DFT results

compound  space group  case  functional  result  lab value
SrSiO3  Pm-3m  -  r²SCAN  density ρ 5.55 g/cm3; energy above the convex hull of competing phases 278 meV per atom; cohesive energy (E_coh) 5.99 eV atom⁻¹  SrSiO3 (hexagonal SrSiO3): density = 3.65 g/cm³ (single crystal)
trigonal CsYMo₂O₈  No. 164  -  HSE  computed smallest direct band-gap energy Eg,dir 5.58 eV  -
rhombohedral NaZr₂AsTe₂  No. 166  -  isotropic Eliashberg theory in PBEsol  Tc (isotropic Migdal–Eliashberg) 0.5 K  -
MoSI  F-43m  start: r²SCAN  G0W0@r2SCAN  G0W0-corrected r2SCAN minimum direct band gap 1.72 eV; energy difference between the lowest direct and fundamental quasiparticle gaps (G₀W₀, r²SCAN starting point) 0.06 eV  -
orthorhombic ordered InI₀.₅Br₀.₅  No. 51  -  a fit to the RPA's screening (on r2SCAN's bands)  inverse screening length 1.12 Å⁻¹  -
tetragonal Ti₄PdSb  No. 97  -  r²SCAN  volume 18 Å3/atom  -
monoclinic Na₂ZrTeO₆  No. 14  -  G0W0@r2SCAN (with r2SCAN's spin-orbit coupling added)  computed lowest direct energy gap at the G0W0 level including spin–orbit interaction 5.43 eV; computed G0W0+SOC direct–fundamental gap difference 0.00 eV  -
tetragonal AcBiTe  No. 129  -  r2SCAN, from the optical spectrum  ωp,intra 4.35 eV  -
tetragonal KAg₂As  No. 129  -  HSE06 with spin-orbit coupling  offset of the lowest direct bandgap above the fundamental bandgap (HSE06 hybrid functional with spin–orbit interaction) 0.11 eV; decrease in the HSE06 bandgap on including SOC 0.02 eV  -
trigonal Ti₂CH₃  No. 164  -  r²SCAN  magnetic moment 0.0 μB/atom  -
monoclinic WI₄F₂  No. 12  treated as non-magnetic  rev-vdW-DF2  E_form -0.9 eV atom⁻¹  -
2H-molybdenum(IV) telluride  -  -  HSE  computed smallest direct band-gap energy Eg,dir 1.43 eV  smallest direct gap = 1.03 eV (room-temperature photoluminescence)
tetragonal BaMg₄Si₃  No. 123  -  r²SCAN  highest Γ-point phonon frequency without LO–TO splitting 390 cm-1; lowest optical phonon frequency 105 cm-1; in-phase vibration frequency of Ba and its periodic replicas 86 cm-1  -
tetragonal Ag₂HgSnTe₄  No. 121  -  r2SCAN+rVV10  magnetic moment 0.0 μB/atom  -
rhombohedral Cu₂ZrCl₆  No. 148  -  r2SCAN+rVV10  volume 23 Å3/atom  -
cotunnite-type PbBr2  Pnma  -  r2SCAN+rVV10  density ρ 6.71 g/cm3; energy above the convex hull of competing phases -392 meV per atom; cohesive energy (E_coh) 3.06 eV atom⁻¹  density = 6.69 g/cm³ (orthorhombic, 298 K), cohesive energy = 2.4 eV per atom
cubic LaRhH₃  No. 221  -  r²SCAN  room-temperature resistivity 18 μΩ cm  -
tetragonal LiCuO  No. 139  -  HSE  volume 11 Å3/atom  volume = 11.50 Å³/atom (diffraction)
tetragonal K₂GaAlTe₄  No. 121  -  r2SCAN+rVV10  density ρ 4.00 g/cm3; energy above the convex hull of competing phases 112 meV per atom; cohesive energy (E_coh) 3.11 eV atom⁻¹  -
Nb4NiP  P4/mcc  -  r²SCAN  computed band gap 0.0 eV  -
CoMnF4  P4/mmm  -  r2SCAN+U  volume 11 Å3/atom  -
rhombohedral Li₃Pd₂  No. 166  -  r2SCAN with the coupling to phonons  electronic specific heat coefficient γ calculated with r2SCAN 3.48 mJ/(mol K²)  -
orthorhombic Pb₂SnF₆  No. 26  -  r2SCAN+rVV10  density ρ 7.54 g/cm3; energy above the convex hull of competing phases 29 meV per atom; cohesive energy (E_coh) 4.19 eV atom⁻¹  -
BaAu2H2  R3m  -  GGA-PBEsol  volume 19 Å3/atom  -